DFT results

According to DFT-PBEsol, titanium monosilicide (No. 65) (under biaxial strain of +2% in the (100) plane) has a density of states within about 0.2 eV of the Fermi energy of 0.576 states/eV per atom and a mean in-plane stress σ_∥ (positive = tensile) of 3.808 GPa.
At the PET-OMAD-S (machine-learned potential) level, W3Mo5 (C2) shows a minimum optical phonon frequency ω_min at the Γ point (imaginary modes negative) of 103.8 cm⁻¹.
According to PBE+D3(BJ), TiPtSe₄ (No. 10) (cell parameters taken from ZrPtSe₄) has an average distance from each atom to its closest neighbor of 2.550 Å and a mean distance between the titanium site and the 6 closest atoms of 2.582 Å.
According to SevenNet-0 (machine-learned potential), Ca2F3Cl (R3m) has a C44 of 21.53 GPa, a Hill-averaged Poisson ratio of 0.298, a polycrystalline longitudinal elastic wave velocity v_l of 5.346 km/s, a speed of sound (shear waves, polycrystal) of 2.866 km/s and a θ_D from elastic constants of 368.6 K.
At the DFT-PBEsol level, Ge7Si (Pmm2) (-3% biaxial strain in the (100) plane) shows a cell parameter a of 4.073 Å, a length of lattice vector b of 7.757 Å, a cell parameter along the c axis of 5.474 Å, a crystallographic density D_x of 5.151 g/cm^3, an average distance from each atom to its closest neighbor of 2.391 Å and a minimum first-shell coordination distance d_min of Si of 2.363 Å.
At the PET-MAD-S 1.6 (machine-learned potential) level, Zn₅HgSe₂Te₄ (No. 156) shows a cell volume per atom of 28 Å^3/atom.
At the optB88-vdW level, Hf₂TiSiO₈ (No. 119) (-1.2% strain applied along the [110] axis) shows a strain energy E_s of 0.750 meV/atom and a uniaxial stress (tension positive) of -1.737 GPa.
According to DFT (LDA), Ge₂BiSb₃Se₈ (No. 8) has a density of states within about 0.4 eV of the Fermi energy of 0.352 states/eV per atom.
According to DFT-PBE, Ni₃Sn₂Bi₂ (No. 8) (+1% strain applied along the [100] axis) has a cell parameter a of 12.81 Å, a length of lattice vector b of 4.128 Å, a cell parameter along the c axis of 5.456 Å, a crystallographic density D_x of 9.843 g/cm^3, an average distance from each atom to its closest neighbor of 2.649 Å and a minimum first-shell coordination distance d_min of Ni of 2.562 Å.
At the PBE+D3(BJ) level, wurtzite MgSe (P63mc) shows a bulk modulus B of 50 GPa. Experimentally, MgSe (Fm-3m) has a bulk modulus of 62.8 GPa (powder, energy-dispersive X-ray diffraction under pressure).
According to DFT-PBEsol, rutile germanium dioxide (No. 136) (remark: without LO-TO splitting) has a top zone-centre optical mode of 817 cm⁻¹. Experiment gives it a highest zone-centre phonon of 870 cm⁻¹ (rutile, single crystal, B2g, Raman).
According to PET-OMat-S (machine-learned potential), ordered Zr₀.₇₅Ti₀.₂₅N (No. 166) (under biaxial strain of -1% in the (0001) plane) has a strain energy E_s of 3.035 meV/atom and a mean in-plane stress σ_∥ (positive = tensile) of -4.236 GPa.
At the Stillinger-Weber (force field) level, Hg₃SSe₂ (No. 44) shows a cell volume per atom of 27 Å^3/atom.
At the PBE+U level, CsK₂NiF₅ (No. 127) shows a cell parameter a of 7.409 Å and a cell parameter along the c axis of 6.285 Å.
At the optB86b-vdW level, WReTe₄ (No. 187) (at a pressure of 3 GPa) (remark: doubtful: the k-mesh, or the interpolation on it, may be too coarse) shows a N(E_F) of 0.674 states/eV per atom.
At the DFT-r2SCAN level, zirconia (No. 68) (cell parameters taken from TiO₂) shows a highest Gamma-point phonon wavenumber of the calculated cell of 856.0 cm⁻¹.
At the DFT-r2SCAN level, Tl₂CsScF₆ (No. 87) shows a computed E_gap of 4.5 eV.
According to MACE-MPA-0 (machine-learned potential), ordered Ge₀.₂₅Si₀.₇₅O₂ (No. 5) (under biaxial strain of -1.6% in the (100) plane) has a cell volume per atom of 15 Å^3/atom.
At the r2SCAN+rVV10 level, a sheet of BiSb₃Se₂Te₄ (-0.8% in-plane uniaxial strain perpendicular to the shortest lattice vector) shows an ionization energy of 5.1 eV.
According to AM05, AlSb (F-43m) has a computed smallest valence-to-conduction band gap at the same k-point of 1.513 eV. Experiment gives AlSb (F-43m) a smallest direct gap of 2.3 eV (300 K).
At the DFT-PBEsol level, GaScO₃ (No. 156) shows a CBM effective mass of 0.38 m0.
According to HSE06@PBE, KNbS₃ (No. 160) has a computed E_gap of 1.5 eV.
At the DFT-PBEsol level, a sheet of PbSe (-0.5% uniaxial strain in its plane, at right angles to a shortest lattice vector) shows a computed smallest valence-to-conduction band gap at the same k-point of 1.122 eV.
At the HSE06@PBE level, Mg₂ZnO₃ (No. 187) (under biaxial strain of -0.5% in the (0001) plane) shows a computed smallest valence-to-conduction band gap at the same k-point of 4.272 eV.
At the DFT-r2SCAN level, HfTa2MoC4 (R3m) (+3% uniaxial strain along [1-100]) shows a cell parameter a of 3.234 Å, a cell parameter along the c axis of 30.77 Å, a crystallographic density D_x of 12.46 g/cm^3, an average distance from each atom to its closest neighbor of 2.229 Å, a minimum first-shell coordination distance d_min of Hf of 2.270 Å and a maximum distance from Hf to its first-shell neighbors of 2.322 Å.
At the MACE-MPA-0 (machine-learned potential) level, ordered Mg₀.₅Zn₀.₅WO₄ (No. 3) (under biaxial strain of +1% in the (001) plane) shows a cell volume per atom of 12 Å^3/atom.
According to DFT-PBE, cuprous chromite (No. 12) has a mean distance between the copper site and the 2 closest atoms of 1.864 Å.
According to DFT-r2SCAN, ordered Ga₀.₄Al₀.₆Sb₀.₈As₀.₂ (No. 44) has a computed E_gap of 0.9 eV.
According to DFT-r2SCAN, CZTSe (No. 38) has a cell volume per atom of 23 Å^3/atom. Experiment gives Cu2ZnSnSe4 (I-42m) a volume of 22.93 Å³/atom (diffraction).
At the DFT-PBEsol level, Ru₃Ir₂Co (No. 164) shows a cell parameter a of 2.660 Å, a cell parameter along the c axis of 12.90 Å, a crystallographic density D_x of 15.68 g/cm^3, an average distance from each atom to its closest neighbor of 2.607 Å, a minimum first-shell coordination distance d_min of Co of 2.554 Å and a maximum distance from Co to its first-shell neighbors of 2.660 Å.
According to MEAM (force field), Co₂Pd (No. 164) ((0001)-plane biaxial strain: -3%, cell clamped out of plane) has a minimum optical phonon frequency ω_min at the Γ point (imaginary modes negative) of 159.3 cm⁻¹.
At the DFT-r2SCAN level, TaZn2 (Fd-3m) shows a cell volume per atom of 15 Å^3/atom.